First-principles data

Compound  Space group  Case  lab value  Theory  Remark  Result
alpha-anhydrous magnesium chloride  -  -  -  PBE+D2  without LO-TO splitting  highest-frequency Γ mode without LO–TO splitting 341 cm⁻¹
B3 silver monobromide  -  -  -  vdW-DF-C09  -  energy relative to the rock-salt phase 122.2 meV/atom
Ag2InGaSe4  I-4  -  -  PET-MAD-S 1.6+D3(BJ) (machine-learned potential)  -  G_H 13.21 GPa; modulus of elasticity (Hill average) 36.60 GPa; C11 66.22 GPa; C12 49.03 GPa; C13 47.12 GPa; C33 60.40 GPa
TiTaNb4N6  P3m1  -  -  PBE  -  volume per atom 10.8 Å³ per atom
Zn₅S₂Se₂Te  R3m, #160  -  -  Stillinger-Weber (force field)  -  volume per atom 23.0 Å³ per atom
K₂SrC₂O₆  R-3m, #166  -  -  LDA+U  -  bulk elastic modulus 59 GPa
GaAl₂PAs₂  P3m1, #156  +2.25% biaxial strain in the (0001) plane  -  PBE  doubtful  ε_s 13.2
Ti₄V₂CN  P-3m1, #164  -  -  PET-OMat-S (machine-learned potential)  -  volume per atom 13.1 Å³ per atom
AuCoIn  P63/mmc  -  -  SevenNet-l3i5 (machine-learned potential)  -  E_form 0.14 eV atom⁻¹
SrAl₂ZrO₆  P4/mmm, #123  -  -  rigid-ion Morse (force field)  without LO-TO splitting  highest-frequency Γ mode without LO–TO splitting 885 cm⁻¹
WZrS2Te2  P-6m2  -  -  rVV10  -  E_form -0.61 eV atom⁻¹
MnFeC₂O₆  R-3, #148  +3% biaxial strain in the (0001) plane  -  PBE  -  strain component in the direction normal to (0001) -2.987 %
SnAs₂Se₂Te₂  -  atomically thin sheet  -  HSE06  -  computed lowest direct band-gap energy E_dir 0.685 eV
titanium orthosilicate  Cmmm, #65  -  -  SevenNet-l3i5+D3(BJ) (machine-learned potential)  without LO-TO splitting  highest-frequency Γ mode without LO–TO splitting 816 cm⁻¹
Ba2PbSn3O9  P4/mmm  +1% uniaxial strain along [100]  -  PBE  doubtful  m_h* (harmonic average over directions) 1.250 m₀
Bi₂FeAlO₆  R3, #146  +3% biaxial strain in the (0001) plane  -  r2SCAN  not the ground state  net spin moment 0.50 μB per atom
silicon(IV) selenide  P6₂22, #180  -  SiSe2 (phase not stated): band gap 2.4 eV  HSE06@PBE  -  computed bandgap 1.85 eV
BAl₃As₄  Amm2, #38  -  -  PBEsol  -  m_h* (harmonic average over directions) 0.185 m₀
Zr₂MoTiSe₈  -  atomically thin sheet  -  HSE06  -  computed bandgap 0.00 eV
GeSiO₄  P6₃, #173  at 12 GPa  -  WC  -  average electron effective mass 0.52 m₀
HfTiVN₃  P3m1, #156  on the lattice of HfTiNbN3  -  LDA  -  density of states within about 0.2 eV of the Fermi energy 0.511 states/eV per atom
BaIn₄Ge₃  P4/mmm, #123  -  -  PBE  -  density of states within about 0.2 eV of the Fermi energy 0.497 states/eV per atom
FeCo  R-3m, #166  -  Fe0.5Co0.5 (Pm-3m): saturation moment per atom 2.42 μB (magnetization)  PBEsol  -  net spin moment 1.93 μB per atom
zinc-blende cadmium(II) telluride  F-43m, #216  -  volume 34.01 Å³/atom (diffraction)  PET-OMat-S (machine-learned potential)  -  volume per atom 36.4 Å³ per atom